At the DFT (PBEsol) level, PdAl4Si (I41/amd, no. 141) shows a density of states within about 0.4 eV of the Fermi level of 0.285 states/eV per atom.
According to PBEsol+DMFT, CaPd7 (Fm-3m) has a largest lasting moment of a d shell in the paramagnet of 0.079 μB and a largest instantaneous moment of a d shell of 0.689 μB.
According to rVV10, a freestanding sheet of Sc2O2ClBr (Pmm2, no. 25) (3 layers thick) (remark: doubtful) has an ionization energy of 7.49 eV.
According to r2SCAN meta-GGA, LaCo2B2 (I4/mmm) has a lattice constant a of 3.583 Å, a lattice constant c of 10.26 Å, a density of 7.022 g/cm³, a mean distance to the nearest neighbour of 2.194 Å and a shortest distance between two atoms of 1.976 Å. When it is measured, a = 3.611, c = 10.205 Å (300 K, synchrotron powder XRD).
According to r²SCAN+SOC, neutral V_Y in YAsTe (P4/nmm, no. 129) (48-atom supercell, referenced to the pure elements) (remark: doubtful: it includes the strain energy of another functional's geometry) has a formation energy of 5.58 eV.
At the DFT (PBEsol) level, Cd2Ge2PBiAs2 (C2, no. 5) shows a mean distance from As to its 4 nearest neighbours of 2.562 Å and a mean distance from Bi to its 4 nearest neighbours of 2.783 Å.
At the r2SCAN meta-GGA level, Al_Mg (next to 3 Ir and 5 Rh) in Mg4IrRh3 (R-3m, no. 166) (sublattice concentration 1/16) shows a substitution energy of -1.81 eV.
According to MACE-MPA-0 (machine-learned potential), Cs2Rb2Ag2PAs (Pm, no. 6) has a transverse speed of sound in a polycrystal of 1.304 km/s and an elastic Debye temperature of 133.2 K.